Simulation summary

Crystal	Symmetry	Case	lab value	Theory	Remark	Result
LaB6	Pm-3m, no. 221	-	volume = 10.26 Å³/atom (diffraction)	DFT (PBEsol)	-	mean atomic volume 10.1 Å³ per atom
HgClI	P-4m2, no. 115	-	-	SevenNet-l3i5+D3(BJ) (machine-learned potential)	doubtful: it relaxed to a cell whose proportions differ from the given one's by over 8%	formation enthalpy -0.61 eV/atom
GeSiO4	Cmmm	+2.4% uniaxial strain along [100]	-	DFT (PBEsol)	-	wavenumber of the lowest-lying optical phonon at the Brillouin zone centre (negative if imaginary) 186.2 1/cm; ε∞ (isotropic average) 3.950
GeTiO3	-	sheet	-	PBEsol+U	doubtful	calculated Eg (direct) 2.220 eV
ZnHgCd2S4	P3m1, no. 156	ε_biax = -0.8% in the (0001) plane	-	r2SCAN meta-GGA	-	(0001) out-of-plane strain 0.675 %
InGaN2	R-3m, no. 166	-	-	DFT (PBE)	-	G_VRH 56.64 GPa; isotropic Young's modulus in the Voigt–Reuss–Hill (VRH) scheme 153.7 GPa; single-crystal elastic constant C11 272.3 GPa; single-crystal elastic constant C12 178.4 GPa; single-crystal elastic constant C13 80.96 GPa
InScN2	R-3m, no. 166	-	-	TPSS	-	mean atomic volume 12.2 Å³ per atom
Pb2HfTiO6	Fm-3m	+1.5% biaxial strain in the (001) plane	-	DFT (PBEsol)	-	mean atomic volume 13.2 Å³ per atom
PdIrRe6	P-6m2, no. 187	-	-	SevenNet-l3i5 (machine-learned potential)	-	K0 348 GPa
WP2	Cmc21, no. 36	-	a = 3.168, b = 11.165, c = 4.975 Å (295 K, X-ray diffraction, on the paper's own axes), density = 9.17 g/cm³ (MoP2 type)	DFT (PBE)	-	unit-cell parameter a 3.189 Å; unit-cell edge length b 11.21 Å; length of lattice vector c 5.003 Å; calculated density 9.127 g/cm³; ⟨dNN⟩ 2.277 Å; shortest P–X distance (X in the first shell) 2.169 Å
Cu2InAlO4	P2/m	-0.75% uniaxial strain along [010]	-	SevenNet-0+D3(BJ) (machine-learned potential)	-	mean atomic volume 11.9 Å³ per atom
Al4CuAu	Cccm, no. 66	uniaxial strain ∥ [100]: +2.4%	-	DFT (PBEsol)	-	electronic DOS in a window of about ±0.4 eV centered on the Fermi energy 0.358 states/eV per atom; strain energy per atom 2.751 meV/atom; σ (uniaxial, tension positive) 2.043 GPa
HfZnO3	R3c, no. 161	-	-	SevenNet-l3i5 (machine-learned potential)	-	single-crystal elastic constant C44 70.02 GPa; Poisson's ratio from the Hill-averaged bulk and shear moduli 0.288; longitudinal sound speed in the polycrystalline material 5.460 km/s; transverse sound velocity vt of the polycrystalline aggregate 2.981 km/s; Debye temperature from elastic constants 433.7 K
TaRuCa2O6	I4/m, no. 87	-	-	DFT (PBE)	-	calculated density 6.265 g/cm³; ⟨dNN⟩ 2.085 Å; unit-cell parameter a 5.513 Å; length of lattice vector c 7.991 Å; mean distance d_avg of the 6 nearest atoms from the Ru site 2.029 Å
IrRuO4	Cmmm, no. 65	-	-	MACE-MPA-0 (machine-learned potential)	-	mean atomic volume 11.0 Å³ per atom
rocksalt CdTe	Fm-3m, no. 225	-	CdTe (F-43m): highest zone-centre phonon = 141 cm⁻¹ (Raman scattering)	DFT (PBE)	without LO-TO splitting	highest Γ-point phonon frequency 68 1/cm
RuBiO3	R3c, no. 161	under uniaxial strain of +1.5% in the [0001] direction, other dimensions fixed	-	DFT (PBEsol)	-	calculated band gap 0.00 eV
CsCl-type RhIn	Pm-3m, no. 221	-	-	AM05	-	electronic DOS in a window of about ±0.2 eV centered on the Fermi energy 0.552 states/eV per atom; average Fermi velocity 3.864 10⁵ m/s
Zr2Pb2Se3Te3	Amm2, no. 38	-	-	LDA (VWN)	-	electronic DOS in a window of about ±0.2 eV centered on the Fermi energy 0.228 states/eV per atom
C40 CrSi2	P6222	-	-	vdW-DF-cx	-	wavenumber of the lowest-lying optical phonon at the Brillouin zone centre (negative if imaginary) 208.5 1/cm
AlSc2InN4	P2/m, no. 10	-	-	PET-OMAD-S (machine-learned potential)	-	G_VRH 120.9 GPa; isotropic Young's modulus in the Voigt–Reuss–Hill (VRH) scheme 303.5 GPa; Poisson's ratio from the Hill-averaged bulk and shear moduli 0.255; longitudinal sound speed in the polycrystalline material 8.172 km/s; transverse sound velocity vt of the polycrystalline aggregate 4.685 km/s; Debye temperature from elastic constants 700.1 K
GaIn2Sb3	Imm2, no. 44	-	-	vdW-DF-cx	-	formation enthalpy -0.08 eV/atom
NiFeS4	P2/m, no. 10	uniaxial strain ∥ [100]: +0.5%	-	DFT (PBE)	-	electronic DOS in a window of about ±0.2 eV centered on the Fermi energy 0.551 states/eV per atom
HfTiSe4	P21/m	-	-	HSE03	-	calculated Eg (direct) 0.945 eV